{"formula": "Ag2ZnSiS4", "sg": "Pc", "case": "-1% uniaxial strain along [001]", "xc": "PBEsol", "lowest optical phonon at the zone centre (negative if imaginary) [cm⁻¹]": 36.80}
{"formula": "BaCdSe2", "sg": "P63/mmc", "xc": "PBEsol", "volume [Å³ per atom]": 28}
{"formula": "orthorhombic ordered Cd0.8Zn0.2S0.6Se0.4", "sg": "Imm2, No. 44", "xc": "PBEsol", "transverse speed of sound in a polycrystal [km/s]": 1.913, "elastic Debye temperature [K]": 220.0}
{"formula": "Cu3Au-type PtCu3", "xc": "LDA", "volume [Å³ per atom]": 12}
{"formula": "tetragonal Y4MgAg", "sg": "P4/mmm, No. 123", "xc": "MACE-MPA-0 (machine-learned potential)", "remark": "without LO-TO splitting", "highest zone-center phonon frequency [cm⁻¹]": 194}
{"formula": "monoclinic Rb2NaGaI4", "sg": "P2/m, No. 10", "case": "at 1 GPa", "xc": "HSE06", "theoretical band gap [eV]": 3.7}
{"formula": "monoclinic yttrium zirconate (Y2Zr2O7)", "sg": "C2/m, No. 12", "xc": "PET-MAD-S 1.6 (machine-learned potential)", "mean lattice thermal conductivity at 300 K [W/(m K)]": 3.951, "mean lattice thermal conductivity at 300 K with a single isotope of each element [W/(m K)]": 3.958}
{"formula": "monoclinic Sc3Te2S2", "sg": "C2/m, No. 12", "xc": "PBEsol", "lattice constant a [Å]": 12.48, "lattice constant b [Å]": 3.745, "lattice constant c [Å]": 6.868, "density [g/cm³]": 4.751, "mean distance to the nearest neighbour [Å]": 2.659, "β of the conventional cell [°]": 98.39}
{"formula": "tetragonal silver indium disulfide", "case": "+4.5% shear strain between [100] and [001]", "xc": "PBEsol", "remark": "without LO-TO splitting", "highest zone-center phonon frequency [cm⁻¹]": 314}
{"formula": "tetragonal LaAgOSe", "sg": "P4/nmm, No. 129", "case": "-1% uniaxial strain along [001]", "xc": "vdW-DF2", "lowest optical phonon at the zone centre (negative if imaginary) [cm⁻¹]": 22.35}
{"formula": "hexagonal ordered SrZnGe0.5Sn0.5", "sg": "P-6m2, No. 187", "xc": "PET-OMat-S (machine-learned potential)", "shear modulus (Hill average) [GPa]": 28.25, "Young's modulus (Hill average) [GPa]": 68.14, "elastic constant C11 [GPa]": 100.3, "elastic constant C12 [GPa]": 20.42, "elastic constant C13 [GPa]": 24.64, "elastic constant C33 [GPa]": 39.37}
{"formula": "tetragonal La2Ni2AlSi", "sg": "P4mm, No. 99", "xc": "r²SCAN", "remark": "without LO-TO splitting", "highest zone-center phonon frequency [cm⁻¹]": 317}
{"formula": "orthorhombic TaNb2Au6Pb3", "sg": "Cmmm, No. 65", "case": "on the lattice of TaNb2Au6Ga3", "xc": "HSE06", "density of states within about 0.4 eV of the Fermi level [states/eV per atom]": 0.385}
{"formula": "monoclinic lithium triniobate (LiNb3O8)", "sg": "Cm, No. 8", "xc": "PBEsol", "lowest optical phonon at the zone centre (negative if imaginary) [cm⁻¹]": 68.83, "mean electronic relative permittivity": 4.953, "long-wavelength refractive index (mean over directions)": 2.225}
{"formula": "hexagonal platinum disulphide (PtS2)", "sg": "P63mc, No. 186", "case": "+1.6% biaxial strain in the (0001) plane", "xc": "rev-vdW-DF2", "volume [Å³ per atom]": 19, "measured": "unstrained PtS2 (P-3m1): volume = 18.26 Å³/atom (diffraction)"}
{"formula": "rhombohedral Be4ZnS5", "sg": "R3m, No. 160", "xc": "HSE06", "theoretical smallest direct gap [eV]": 4.793}
{"formula": "Cu2InGaO4", "sg": "Pmma", "xc": "PBEsol", "bulk modulus [GPa]": 149}
{"formula": "monoclinic ZnGaAlS2O2", "sg": "C2, No. 5", "case": "+1% biaxial strain in the (001) plane", "xc": "r²SCAN", "volume [Å³ per atom]": 17}
{"formula": "orthorhombic TaNb2W2Mo", "sg": "Amm2, No. 38", "xc": "PBEsol", "remark": "without LO-TO splitting", "highest zone-center phonon frequency [cm⁻¹]": 272}
{"formula": "hexagonal Y2Cu2Te", "sg": "P-6m2, No. 187", "xc": "r2SCAN+rVV10", "density of states within about 0.2 eV of the Fermi level [states/eV per atom]": 0.589}
{"formula": "monoclinic RhTeS2", "sg": "C2/m, No. 12", "xc": "PBEsol+DMFT", "largest lasting moment of a d shell in the paramagnet [μB]": 0.045, "largest instantaneous moment of a d shell [μB]": 1.171, "mass enhancement of the quasiparticles": 1.010}
{"formula": "CrRu3", "sg": "Pm-3m", "xc": "SCAN+rVV10", "density of states within about 0.2 eV of the Fermi level [states/eV per atom]": 0.952, "mean Fermi velocity [10⁵ m/s]": 4.787}
{"formula": "tetragonal Mg2PAt", "sg": "I-42d, No. 122", "xc": "r²SCAN", "remark": "without LO-TO splitting", "highest zone-center phonon frequency [cm⁻¹]": 427}
{"formula": "rhombohedral ordered Ga0.4Al0.6N", "sg": "R3m, No. 160", "case": "-3.6% biaxial strain in the (0001) plane", "xc": "PET-OMAD-S (machine-learned potential)", "volume [Å³ per atom]": 10}
{"formula": "Ga5AlN4As2", "sg": "P3m1", "xc": "r²SCAN", "volume [Å³ per atom]": 15}
{"formula": "defect chalcopyrite cadmium selenogallate", "xc": "r2SCANh", "theoretical band gap [eV]": 2.5, "measured": "band gap = 2.43 eV (defect chalcopyrite, 298 K)"}
{"formula": "trigonal ordered In0.25Ga0.75P0.75Sb0.25", "sg": "P3m1, No. 156", "case": "at 2 GPa", "xc": "PET-OMat-S (machine-learned potential)", "volume [Å³ per atom]": 24}
{"formula": "tetragonal ordered Cd0.5Zn0.5Se", "sg": "P-4m2, No. 115", "case": "-2% biaxial strain in the (001) plane", "xc": "LDA", "theoretical smallest direct gap [eV]": 0.677, "measured": "unstrained Cd0.5Zn0.5Se (alloy, F-43m): band gap = 2.1 eV (experimental value quoted from Adachi's 2009 compilation)"}
{"formula": "Ti6Ga2N", "sg": "P-3m1", "xc": "vdW-DF2", "formation energy [eV per atom]": -0.6}
{"formula": "MgZr2Cu", "sg": "P4mm", "xc": "r²SCAN", "density of states within about 0.2 eV of the Fermi level [states/eV per atom]": 0.532, "mean Fermi velocity [10⁵ m/s]": 4.044, "Drude plasma energy (mean over directions) [eV]": 3.830, "Drude plasma energy (in the basal plane) [eV]": 3.929, "Drude plasma energy (along c) [eV]": 3.624, "resistivity times mean free path, ρλ (mean over directions) [10⁻¹⁶ Ω m²]": 17.87}
{"formula": "tetragonal YMgPd6", "sg": "P4/mmm, No. 123", "xc": "SOGGA", "formation energy [eV per atom]": -0.6}
{"formula": "wurtzite mercury(II) sulfide", "sg": "P63mc, No. 186", "xc": "PBEsol", "mean lattice thermal conductivity at 300 K [W/(m K)]": 1.757, "lattice thermal conductivity across the c axis at 300 K [W/(m K)]": 1.661, "mean lattice thermal conductivity at 300 K with a single isotope of each element [W/(m K)]": 1.762}